When tetragonal CClN (P4/nmm) is calculated with DFT-LDA, the volume is 18.1 Å³ per atom. As measured, CClN (Pmmn) has a volume of 21.63 Å³/atom (diffraction). We ran GGA-PBEsol on Ba2SrAl2SnO9 (P-3m1) and found that its volume is 12.3 Å³ per atom. We ran SevenNet-l3i5 (machine-learned potential) on monoclinic Ru4CuRh3Co6 (Pm) and found that its volume is 12.7 Å³ per atom. When orthorhombic W2Co3PtNi2 (Pmm2) (+1.5% uniaxial strain along [001]) is calculated with GGA-PBEsol, the volume is 12.1 Å³ per atom. When orthorhombic Pt5Ni7 (Pmmm) is calculated with MACE-MPA-0 (machine-learned potential), the volume is 13.1 Å³ per atom. When rhombohedral Bi2SbGaS6 (R3m) (at 3 GPa) is calculated with rVV10, the volume is 23.0 Å³ per atom. When RbFeO6I (P312) (at 20 GPa) is calculated with r²SCAN, the volume is 12.2 Å³ per atom. We ran r²SCAN on hexagonal InGaO3 and found that its volume is 11.6 Å³ per atom. In the lab, it shows a volume of 11.42 Å³/atom (diffraction). When hexagonal La3RhZn3Sn2 (P-62m) is calculated with GGA-PBEsol, the volume is 23.1 Å³ per atom. When trigonal W2Mo2S5Te3 (P3m1) (-0.8% uniaxial strain along [11-20]) is calculated with r2SCAN+D3(BJ), the volume is 20.3 Å³ per atom. We ran PET-OMat-S (machine-learned potential) on monoclinic BaEu2Cu6Al3 (C2/m) (+1.2% biaxial strain in the (010) plane) and found that its volume is 21.4 Å³ per atom. When monoclinic Ga3Al2N4Sb (Cm) is calculated with GGA-PBEsol, the volume is 13.3 Å³ per atom.